Simulation summary

According to HISS, the (110) surface of ZnCN2 [I-42d, no. 122] (6.2 Å film) (remark: doubtful: the cells may differ in a second way, such as a distortion that only some of them made, so their differences needn't come from the stated change) has a calculated electronic band gap of 5.5 eV. Experimentally, bulk ZnCN2 (I-42d) has a band gap of 4.32 eV (indirect gap).
According to SevenNet-0 (machine-learned potential), HfTi2Si3 [C2] has an E_f of -0.8 eV atom⁻¹.
At the PET-OMAD-S (machine-learned potential) level, W5Ag2 [C2/m] shows a shear modulus (VRH average) of 72.35 GPa, a VRH-averaged elastic modulus E of 196.4 GPa, an isotropic Poisson ratio (VRH) of 0.357, a polycrystalline P-wave velocity of 4.389 km s⁻¹, a speed of sound (shear waves, polycrystal) of 2.068 km s⁻¹ and a Debye temperature derived from elastic moduli of 275.5 K.
At the DFT-r2SCAN level, a neutral Cu antisite on the Te site (CuTe) in a sheet of Cu2TeCl6 (36-atom cell) shows a M_tot per cell of 1 Bohr magnetons and a maximum atom-resolved spin moment of 0.581 Bohr magnetons.